With r2SCAN, we obtain for a Cu substitutional on Au (CuAu) (next to 9 Au and 3 Sn) in zeta′-Au5Sn (5% Cu substitution) (remark: doubtful) a density of states within about 0.4 eV of the Fermi level of 0.245 states/eV per atom. With revPBE, we obtain for Br substituting for S (next to 4 Hf and 1 Zr) in HfZrGe2S2 (P4mm) (1 in 8) a density of states within about 0.4 eV of the Fermi level of 0.244 states/eV per atom. With PBEsol, we obtain for a Si substitutional on B (SiB) in BInNSb (P3m1) (on 1 of 9 sublattice sites) a density of states within about 0.4 eV of the Fermi level of 0.166 states/eV per atom. Calculations on AlAsTe2Zr2 (P-4m2) with r²SCAN+rVV10 (remark: doubtful: it relaxed to a cell whose proportions differ from the given one's by over 8%) yield a density of states within about 0.4 eV of the Fermi level of 0.176 states/eV per atom. Calculations on a Ta substitutional on W (TaW) in MoPt2-type Pt2W (on 1 of 9 sublattice sites) with PBE yield a density of states within about 0.4 eV of the Fermi level of 0.504 states/eV per atom. As measured, Co (cubic close-packed (fcc), nanocrystalline, Fm-3m) has an ordered moment of 1.8 μB (film, 21.6 nm, for Co, 300 K, SQUID magnetometry). Calculations on Co (Fm-3m) with LDA yield a density of states within about 0.4 eV of the Fermi level of 1.240 states/eV per atom, a spin polarisation near the Fermi level of -45.17 % and a largest spin moment on one atom of 1.610 μB. Calculations on PtSeTe (Cm) with rev-vdW-DF2 yield a density of states within about 0.4 eV of the Fermi level of 0.348 states/eV per atom. With r2SCAN, we obtain for an Ag substitutional on Au (AgAu) in AuBe (P213) (on 1 of 16 sublattice sites) (remark: doubtful) a density of states within about 0.4 eV of the Fermi level of 0.209 states/eV per atom. Calculations on a Se substitutional on Br (Se(Br)) in BrN2ScV2 (P-6m2) (on 1 of 4 sublattice sites) with LDA yield a density of states within about 0.4 eV of the Fermi level of 0.726 states/eV per atom, a net spin moment of the cell of 0.000 μB and a largest spin moment on one atom of 0.000 μB. Calculations on TiNbC2 (P4/mmm) with vdW-DF2 yield a density of states within about 0.4 eV of the Fermi level of 0.309 states/eV per atom. Calculations on GeSiW (Cm) with PBE yield a density of states within about 0.4 eV of the Fermi level of 0.212 states/eV per atom. With PBE, we obtain for Ba5SrGaBiO2 (Pmm2) a density of states within about 0.4 eV of the Fermi level of 0.422 states/eV per atom. With r2SCAN, we obtain for Mg5Zn3 (Amm2) a density of states within about 0.4 eV of the Fermi level of 0.276 states/eV per atom. With PBE, we obtain for a Ti substitutional on Nb (TiNb) in D019 Co3Nb (on 1 of 6 sublattice sites) (remark: doubtful: the average over energy may be far from the value at the Fermi level itself, and can even change the other way) a density of states within about 0.4 eV of the Fermi level of 1.077 states/eV per atom. Calculations on Mo3N4Ta (P-6m2) with PBE yield a density of states within about 0.4 eV of the Fermi level of 0.345 states/eV per atom. With PBE, we obtain for a neutral Ga antisite on the Al site (GaAl) (site 1 of 3) in AlAsGaN (P3m1) (36-atom simulation cell) a density of states within about 0.4 eV of the Fermi level of 0.161 states/eV per atom. Calculations on pyrite-type PdSe2 with PBEsol yield a density of states within about 0.4 eV of the Fermi level of 0.574 states/eV per atom. Calculations on a neutral Si vacancy in NbSiP (P4/nmm) (24-atom cell) with PBEsol yield a density of states within about 0.4 eV of the Fermi level of 0.349 states/eV per atom. With PBE, we obtain for CoWP (Pnma) a density of states within about 0.4 eV of the Fermi level of 0.639 states/eV per atom. With PBE+D3(BJ), we obtain for a neutral vacant S site (VS) (next to 3 Ta) in MoS4Ta (P-6m2) (24-atom simulation cell) a density of states within about 0.4 eV of the Fermi level of 0.251 states/eV per atom. Calculations on a Zn substitutional on Al (ZnAl) (next to 2 Co and 6 Ni) in Al3CoNi2 (P-3m1) (on 1 of 18 sublattice sites) with PBEsol yield a density of states within about 0.4 eV of the Fermi level of 0.588 states/eV per atom, a spin polarisation near the Fermi level of -3.31 % and a largest spin moment on one atom of 0.151 μB. With PBE+D3(BJ), we obtain for a neutral vacant Mo site (Va(Mo)) (site 1 of 2) in Mo2S8VW (Cm) (24-atom simulation cell) a density of states within about 0.4 eV of the Fermi level of 0.302 states/eV per atom. Calculations on a neutral Ti antisite on the Hf site (TiHf) (site 1 of 2) in Hf3N6Ti2Zr (P-1) (24-atom simulation cell) with PBEsol yield a density of states within about 0.4 eV of the Fermi level of 0.379 states/eV per atom. Calculations on a GeSiZr(110) slab (F222) (slab thickness = 8.9 Å) with PBE yield a density of states within about 0.4 eV of the Fermi level of 0.576 states/eV per atom. With PBE, we obtain for a neutral Al antisite on the Ti site (AlTi) (site 1 of 2) in Al8RuTaTi2 (Amm2) (36-atom simulation cell) a density of states within about 0.4 eV of the Fermi level of 0.540 states/eV per atom. Calculations on a neutral vacant Hf site (VHf) (site 1 of 3) in C2Hf3N2Ti (R3m) (32-atom simulation cell) with r2SCAN yield a density of states within about 0.4 eV of the Fermi level of 0.166 states/eV per atom. With PBEsol, we obtain for As substituting for Si in A15 Mo3Si (Pm-3n) (1 in 8) a density of states within about 0.4 eV of the Fermi level of 0.515 states/eV per atom. With PBE, we obtain for fcc Cu a density of states within about 0.4 eV of the Fermi level of 0.328 states/eV per atom. With r²SCAN+SOC, we obtain for WC-type NTa a density of states within about 0.4 eV of the Fermi level of 0.030 states/eV per atom. With WC, we obtain for Re substituting for Mo in Mo (Im-3m) (12.5% Re) a density of states within about 0.4 eV of the Fermi level of 0.747 states/eV per atom. With r2SCAN, we obtain for a Bi substitutional on Ti (BiTi) in fluorite-type H2Ti (on 1 of 8 sublattice sites) (remark: doubtful: the average over energy may be far from the value at the Fermi level itself, and can even change the other way) a density of states within about 0.4 eV of the Fermi level of 0.462 states/eV per atom. Calculations on a Li substitutional on Pd (LiPd) (next to 3 Ni and 9 Pd) in Ni4Pd3 (R-3m) (16.7% Li substitution) with r2SCAN yield a density of states within about 0.4 eV of the Fermi level of 0.937 states/eV per atom, a spin polarisation near the Fermi level of -56.04 %, a net spin moment of the cell of 7.573 μB and a largest spin moment on one atom of 1.030 μB.